{"compound": "NaBaZrBiO6", "space_group": "F-43m", "method": "GGA-PBE", "volume per atom [Å³/atom]": 14.9}
{"compound": "Re3B", "space_group": "Cmcm, orthorhombic", "experimental value": "volume = 12.21 Å³/atom (diffraction)", "method": "PET-MAD-S 1.6 (machine-learned potential)", "volume per atom [Å³/atom]": 12.4}
{"compound": "BaSrAu10", "space_group": "P6/mmm, hexagonal", "method": "GGA-PBEsol", "volume per atom [Å³/atom]": 21.0}
{"compound": "Pt2In3Ga", "space_group": "P-4m2, tetragonal", "method": "GGA-PBEsol", "volume per atom [Å³/atom]": 20.6}
{"compound": "CsPbBr2Cl", "space_group": "P4/mmm, tetragonal", "system": "-1% biaxial strain in the (110) plane", "method": "PET-MAD-S 1.6 (machine-learned potential)", "softest optical mode frequency at q = 0 (negative if unstable) [1/cm]": -26.10}
{"compound": "Sn2SbPCl2", "system": "sheet", "method": "r2SCAN meta-GGA", "average electron effective mass [m_0]": 0.14}
{"compound": "WMo3S4Se4", "space_group": "P3m1, trigonal", "system": "+2% biaxial strain in the (0001) plane, other dimensions held", "method": "r2SCAN+D3(BJ)", "⟨dNN⟩ [angstrom]": 2.472, "shortest Mo–neighbor distance in the first coordination shell [angstrom]": 2.425, "first-shell Mo bond distance (max.) [angstrom]": 2.534}
{"compound": "Al4GaP4Sb", "space_group": "Cm, monoclinic", "system": "-4.5% biaxial strain in the (001) plane, other dimensions held", "method": "PET-OMAD-S (machine-learned potential)", "E_strained − E_unstrained [meV/atom]": 50.28, "⟨σ∥⟩ (tension positive) [GPa]": -9.031}
{"compound": "Ga3NO3", "space_group": "P63/m, hexagonal", "system": "+1% biaxial strain in the (0001) plane, other dimensions held", "method": "PET-OMAD-S (machine-learned potential)", "E_strained − E_unstrained [meV/atom]": 2.615, "⟨σ∥⟩ (tension positive) [GPa]": 3.162}
{"compound": "MgZnAl4O8", "space_group": "Cm, monoclinic", "method": "GGA-PBE", "E_f [eV/atom]": -2.66}
{"compound": "LiInTe2", "space_group": "R3m", "method": "GGA-PBE", "E_f [eV/atom]": -0.58}
{"compound": "AuNiSn2", "space_group": "P-6m2, hexagonal", "method": "AM05", "density of electronic states g(E) within roughly 0.2 eV on either side of the Fermi level [states/eV per atom]": 0.397}
{"compound": "Cd2AsI", "space_group": "P-6m2", "system": "at 0.5 GPa", "method": "r2SCAN meta-GGA", "change in cell volume [%]": -1.131}
{"compound": "CuGa2Al3O8", "space_group": "Cm, monoclinic", "system": "+1.12% shear strain between [001] and [010]", "method": "SevenNet-l3i5 (machine-learned potential)", "E_strained − E_unstrained [meV/atom]": -0.112, "stress in shear [GPa]": 0.596}
{"compound": "orthorhombic silicon diphosphide", "space_group": "Pbam, orthorhombic", "system": "+4.5% shear strain between [010] and [001]", "method": "r2SCAN+D3(BJ)", "average electron effective mass [m_0]": 0.32}
{"compound": "Mn4Co4PbSi3", "space_group": "Pm, monoclinic", "method": "GGA-PBE", "magnetization M [μB/atom]": 1.20}